| crystal | space group | system | expt. | method | remark | result |
|---|---|---|---|---|---|---|
| BaAgBiTe3 | #11 | - | - | PET-MAD-S 1.6 (machine-learned potential) | - | ΔEf -0.85 eV/atom |
| ordered KTa0.5Nb0.5O3 | #44 | - | KTa0.5Nb0.5O3 (alloy): band gap 3.6 eV | DFT-HSE06 | - | calculated band-gap energy 3.42 eV |
| TiAgAl | #194 | - | - | DFT-PBEsol | - | bulk modulus B0 122 GPa |
| ordered TiSi0.5Ge0.5 | #10 | - | - | DFT-r2SCAN | doubtful | avg. Fermi velocity vF 3.634 10⁵ m/s |
| La4GeP | #123 | - | - | SCAN | - | near-Fermi-level density of states (DOS, window half-width ≈ 0.2 eV) 0.701 states/eV per atom |
| MoCl3 | #167 | - | MoCl3 (C2/c): volume 22.32 Å³/atom (diffraction) | DFT-PBEsol | - | mean atomic volume 21.3 Å³ per atom |
| ordered Al0.5Ga1.5CO | #42 | - | - | DFT-HSE06 | - | maximum zone-centre phonon frequency ω_max of the modelled cell 789.6 cm^-1; energy relative to the composition-weighted average of Al2CO and Ga2CO in their P-4m2 forms -10.47 meV atom⁻¹ |
| Ti2Cr | #63 | - | - | DFT-HSE06 | - | ΔEf 0.39 eV/atom |
| MgNbCo2 | #123 | keeping the MgNbPt2 lattice | - | DFT-PBEsol | without LO-TO splitting | maximum zone-center phonon frequency (no LO-TO splitting) 179 cm^-1 |
| Ta2SiB | P63/mmc | - | - | DFT-HSE06 | - | lowest optical phonon frequency at Γ (imaginary shown as negative) 86.89 cm^-1 |
| NH4At | Imm2 | - | - | PBEsol+D3 | - | electron effective mass m* 0.25 mₑ |
| La3CdAl3Ge2 | #189 | - | - | DFT-PBEsol | - | C33 127.9 GPa; C44 59.33 GPa; Hill-averaged Poisson ratio 0.304; polycrystalline longitudinal sound velocity 4.359 km/s; polycrystalline transverse sound velocity 2.312 km/s; Debye temperature derived from elastic moduli 270.4 K |
| chalcopyrite CdSiAs2 | - | - | - | PET-OMat-S (machine-learned potential) | - | mean atomic volume 24.8 Å³ per atom |
| PdAg7 | #225 | keeping the PdZn7 lattice | - | DFT-PBEsol | - | electron-phonon coupling strength λ 0.063; mean free path le of conduction electrons at 300 K 89.10 nm |
| TaRh2 | #65 | - | - | DFT-r2SCAN | without LO-TO splitting | maximum zone-center phonon frequency (no LO-TO splitting) 235 cm^-1 |
| GaBP2 | #160 | - | - | DFT-PBEsol | - | bulk modulus B0 112 GPa |
| Ba2SrO3 | #164 | - | - | DFT-r2SCAN | - | bulk modulus B0 81 GPa |
| Sr2Cu2ZrSe5 | C2/m | - | - | MACE-MPA-0 (machine-learned potential) | - | bulk modulus B0 44 GPa |
| CoNiHg2 | P4/mmm | - | - | r²SCAN+rVV10 | not the ground state | mean atomic volume 15.3 Å³ per atom |
| ordered KLiTe0.25Se0.75 | #6 | - | - | DFT-r2SCAN | - | direction-averaged hole mass mh (harmonic mean) 0.779 mₑ; maximum zone-centre phonon frequency ω_max of the modelled cell 334.8 cm^-1; energy relative to the composition-weighted average of KLiTe and KLiSe in their Pnma forms 9.693 meV atom⁻¹ |
| NaLuO2 | #194 | ε = +2% along [1-100], all other strain components zero | - | DFT-HSE06 | - | calculated band-gap energy 5.10 eV |
| beta-cristobalite AlPO4 | #216 | - | - | DFT-PBEsol | - | lowest optical phonon frequency at Γ (imaginary shown as negative) -81.44 cm^-1 |
| wurtzite CdS | - | uniaxially strained by +2% along [0001] | unstrained CdS (P63mc): volume 25.12 Å³/atom (diffraction) | Stillinger-Weber (force field) | - | mean atomic volume 25.1 Å³ per atom |
| stannite-type Ag2ZnGeS4 | - | - | - | DFT-PBEsol | - | lowest optical phonon frequency at Γ (imaginary shown as negative) 48.80 cm^-1 |
| CdSb2 | #164 | - | - | DFT-PBEsol | - | lowest optical phonon frequency at Γ (imaginary shown as negative) 92.80 cm^-1; phonon resistivity ρph perpendicular to c at T = 300 K 20.67 μΩ·cm; phonon-limited resistivity along the c axis at 300 K 21.14 μΩ·cm; electron-phonon coupling strength λ 0.822; mean free path le of conduction electrons at 300 K 6.564 nm |
| ordered Cd0.2Zn0.8Te | #160 | - | - | DFT-r2SCAN | - | electron effective mass m* 0.11 mₑ |
| TiWPtAl3 | #38 | ε = -3% along [010], all other strain components zero | - | PET-MAD-S 1.6 (machine-learned potential) | - | strain energy 9.405 meV atom⁻¹; applied uniaxial stress (σ > 0 for tension) -6.820 GPa |
| GaAl4As3Bi2 | #160 | - | - | DFT-r2SCAN | doubtful | κph ∥ c at 300 K 8.437 W/m·K |
| Pt2SSe3 | P-3m1 | - | - | rVV10 | - | ΔEf -0.38 eV/atom |
| NdHI2 | #194 | +1.5% [11-20]/[0001] shear strain | - | HSE06+D3(BJ) | doubtful: the run may have ended in a false, metastable or unconverged electronic or spin state | calculated band-gap energy 2.78 eV |
| ScGa2Zr3N6 | C2/m | - | - | DFT-HSE06 | - | ΔEf -1.16 eV/atom |
| TaVGa2 | Amm2 | +1.6% biaxial strain in the (001) plane, other dimensions held | - | r²SCAN+SOC | - | near-Fermi-level density of states (DOS, window half-width ≈ 0.2 eV) 0.325 states/eV per atom; avg. Fermi velocity vF 3.246 10⁵ m/s; strain energy 8.994 meV atom⁻¹; half-trace of the in-plane stress tensor (compression negative) 5.678 GPa |